Computed values

At the LDA level, HfTi<sub>3</sub>Si<sub>4</sub> (Pm, No. 6) shows a V/N of 14.8 Å^3/atom.
According to PBEsol+D3(BJ), LuAl<sub>3</sub>O<sub>6</sub> (R3, No. 146) has a C<sub>33</sub> of 309.7 GPa, a C<sub>44</sub> of 110.0 GPa, a VRH Poisson's ratio of 0.265, a longitudinal sound velocity v<sub>l</sub> (polycrystalline) of 7.536 km/s, a transverse wave speed c<sub>T</sub> in a polycrystalline solid of 4.264 km/s and a Debye temperature (elastic) of 668.6 K.
According to GFN1-xTB (tight binding), a two-dimensional structure of PbSe (both in-plane lattice constants changed by +1%) has a lowest zone-centre optic mode frequency (negative when imaginary) of 28.09 1/cm.
According to WC, Co2Si (Pnma) (no spin) has a N(E) within ~0.4 eV of E<sub>F</sub> of 1.038 states/eV per atom.
At the HSE06@PBE level, InAlN<sub>2</sub> (Cm, No. 8) (-1.2% equibiaxial strain in (100)) shows a computed electronic band gap of 2.38 eV. As measured, Al0.5In0.5N (alloy, wurtzite, P63mc) has an optical gap of 2.56 eV (film, sputtered on sapphire, degenerate n-type 10^20-10^21 cm-3, Burstein-Moss shifted).
At the LDA level, TaNbS<sub>2</sub>Te<sub>2</sub> (P-6m2, No. 187) (+3% equibiaxial strain in (0001), other strain components zero) shows a N(E) within ~0.2 eV of E<sub>F</sub> of 0.875 states/eV per atom.
At the LDA level, WNb<sub>3</sub>Se<sub>4</sub>Te<sub>4</sub> (P3m1, No. 156) (remark: doubtful) shows a N(E) within ~0.4 eV of E<sub>F</sub> of 0.646 states/eV per atom.
At the PBEsol level, Ce<sub>3</sub>Tl (Pm-3m, No. 221) (+1% equibiaxial strain in (001)) shows a N(E) within ~0.2 eV of E<sub>F</sub> of 3.313 states/eV per atom, a ⟨v<sub>F</sub>⟩ of 1.225 10⁵ m/s, a near-E<sub>F</sub> spin polarization of 38.81 %, a maximum site-projected spin moment of 0.671 Bohr magnetons, a total energy per atom referenced to zero strain of 0.678 meV per atom and a ⟨σ<sub>∥</sub>⟩ (tension positive) of 0.629 GPa.
At the PBEsol level, MgZnO2 (P-6m2) shows a hole effective mass m<sub>h</sub>* harmonically averaged over directions of 1.007 mₑ.
At the PBE level, ScAlNb<sub>2</sub>O<sub>8</sub> (Cm, No. 8) (remark: doubtful) shows a hole effective mass m<sub>h</sub>* harmonically averaged over directions of 4.657 mₑ.
At the r2SCAN+rVV10 level, YSc<sub>2</sub>In<sub>2</sub>N<sub>5</sub> (Cmmm, No. 65) (remark: doubtful: it includes the strain energy of another functional's geometry) shows a formation energy from the elements of -1.28 eV per atom.
According to PBEsol, HfZr<sub>2</sub>TaSi<sub>4</sub> (Pmmm, No. 47) has a N(E) within ~0.2 eV of E<sub>F</sub> of 0.498 states/eV per atom.
According to PET-MAD-S 1.6 (machine-learned potential), TaNbN<sub>2</sub> (P3m1, No. 156) (under uniaxial strain of +1% in the [11-20] direction) has a total energy per atom referenced to zero strain of 1.397 meV per atom and an applied uniaxial stress (σ > 0 for tension) of 4.127 GPa.
At the PBEsol level, GaAlN<sub>2</sub> (P3m1, No. 156) shows a V/N of 10.9 Å^3/atom.
According to r2SCAN, orthorhombic Cd2Mg2SSeTe2 (Pmm2) has a length of lattice vector a of 4.396 angstrom, a cell parameter along the b axis of 8.838 angstrom, a unit-cell edge length c of 6.136 angstrom, a theoretical density of 4.456 g/cm3, a mean NN distance of 2.611 angstrom and a shortest Mg nearest-neighbour distance of 2.502 angstrom.
According to PET-OMAD-S+D3(BJ) (machine-learned potential), HgGa<sub>2</sub>S<sub>4</sub> (P-42m, No. 111) has a K<sub>0</sub> of 51 GPa. When HgGa2S4 (I-4) is measured, the bulk modulus is 48.4 GPa (powder, high-pressure XRD in methanol-ethanol).